Compound	Space group	Case	Method	Remark	Result	measured
Li<sub>6</sub>CuGa	P-6m2, no. 187	-	PBEsol	-	formation enthalpy -0.07 eV/atom	-
Hf<sub>2</sub>TiS<sub>6</sub>	P-3m1, no. 164	-	LDA	-	theoretical direct band gap 0.468 eV	-
In3AlPSb3	R3m	-	PET-OMat-S (machine-learned potential)	-	K<sub>0</sub> 52 GPa	-
alpha-manganese sulphate	-	magnetic ordering: ferromagnetic	PBEsol	-	net spin moment 0.83 μB per atom	-
PtCo<sub>2</sub>Ni	P3m1, no. 156	-	r2SCAN	-	net spin moment 1.20 μB per atom	-
WZ aluminium arsenide	-	in the GaAs lattice	PBE+D3(BJ)	-	lowest ω<sub>opt</sub>(Γ) (< 0 if imaginary) 68.82 cm⁻¹	-
NaPF6	Fm-3m	-	PBE	-	theoretical VBM–CBM gap 6.82 eV	-
Au<sub>3</sub>AgSn<sub>4</sub>	Pmma, no. 51	-	PBEsol	-	formation enthalpy -0.16 eV/atom	-
La2Ag2Zr3O10	I4/mmm	-	PBE+U	-	CBM effective mass 0.62 m₀	-
Ge3As4	Fd-3m	-	PBE	without LO-TO splitting	ω<sub>max</sub>(Γ) 204 cm⁻¹	-
LaGaPb	P6<sub>3</sub>/mmc, no. 194	-	MACE-MPA-0 (machine-learned potential)	-	lowest ω<sub>opt</sub>(Γ) (< 0 if imaginary) -67.06 cm⁻¹	-
BAlAsBi	P3m1, no. 156	in the BAlAsSb lattice	PBE0	-	theoretical direct band gap 1.506 eV	-
RbSr3AsSe2	P4/mmm	-2% biaxial strain in the (001) plane	r2SCAN	-	V/N 35.8 Å3/atom	-
Au<sub>4</sub>PbSnP<sub>4</sub>	Amm2, no. 38	-2.25% (001) biaxial strain	r2SCAN	doubtful	total density of states (TDOS) at E<sub>F</sub> 0.308 states/eV per atom	-
Li<sub>4</sub>PCl	R-3m, no. 166	-1% (0001) biaxial strain	PBEsol	-	V/N 17.7 Å3/atom	-
TaVN2	P3m1	-3% uniaxial strain along [0001]	r2SCAN	doubtful	strain energy E<sub>s</sub> 18.60 meV per atom	-
TaNbWC<sub>3</sub>	P3m1, no. 156	-	PBE	-	formation enthalpy -0.37 eV/atom	-
NiSe	P42/mmc	-1.5% uniaxial strain along [001]	PET-OMat-S (machine-learned potential)	-	lowest ω<sub>opt</sub>(Γ) (< 0 if imaginary) 129.5 cm⁻¹	-
titanium(III) nitride	-	-	WC	-	V/N 9.3 Å3/atom	volume 9.51 Å³/atom (diffraction)
W2Mo2S7Se	Cm	-	PET-OMat-S+D3(BJ) (machine-learned potential)	without LO-TO splitting	ω<sub>max</sub>(Γ) 449 cm⁻¹	-
magnesiochromite (magnesium chromite)	-	uniaxial strain ∥ [111]: -2.4%	PET-OMat-S (machine-learned potential)	not the ground state	V/N 10.8 Å3/atom	unstrained MgCr2O4 (Fd-3m): volume 10.33 Å³/atom (diffraction)
TaZrSe<sub>3</sub>Te	P3m1, no. 156	-	PET-OMat-S (machine-learned potential)	doubtful: it includes the strain energy of another functional's geometry	formation enthalpy -0.88 eV/atom	-
ZrV<sub>2</sub>	I4/mmm, no. 139	in the ZrTa<sub>2</sub> lattice	PBEsol	-	average distance from each atom to its closest neighbor 2.781 Å; average nearest-neighbor distance at the 13-coordinate V site 3.031 Å	-
ScAlP<sub>2</sub>	P3m1, no. 156	pressure: 1 GPa	r2SCAN	-	V/N 23.0 Å3/atom	-
MoSTe	-	sheet, -1.5% equibiaxial in-plane strain	LDA	without LO-TO splitting	ω<sub>max</sub>(Γ) 428 cm⁻¹	-
polar orthorhombic zirconium oxide	-	-	PBEsol	-	V/N 11.2 Å3/atom	volume 11.28 Å³/atom (diffraction)
Hf<sub>3</sub>S<sub>5</sub>Se	-	sheet	PBEsol	-	theoretical VBM–CBM gap 0.98 eV	-
Tl<sub>3</sub>AsSe<sub>2</sub>S	Cm, no. 8	-	PW91	-	theoretical direct band gap 0.353 eV	-
AlSnTe<sub>2</sub>	P4/mmm, no. 123	in the InSnTe<sub>2</sub> lattice	PBEsol	-	near-Fermi-level density of states (DOS, window half-width ≈ 0.2 eV) 0.434 states/eV per atom; mean Fermi velocity ⟨v<sub>F</sub>⟩ 5.715 10⁵ m/s	-
demicheleite-(Br) (BiSBr)	Pnma	+3.6% uniaxial strain along [010], other dimensions held	r²SCAN+D3(BJ)	-	CBM effective mass 0.45 m₀	-
wurtzite cadmium(II) selenide	P6<sub>3</sub>mc, no. 186	uniaxial strain ∥ [0001]: +1%	PBEsol0	-	theoretical direct band gap 1.889 eV	unstrained CdSe (P63mc): band gap 1.7 eV (300 K)
ordered LaCl<sub>1.5</sub>I<sub>1.5</sub>	Amm2, no. 38	uniaxial strain ∥ [100]: +1.5%	PBE+D3(BJ)	-	static ε<sub>r</sub> 12.0	-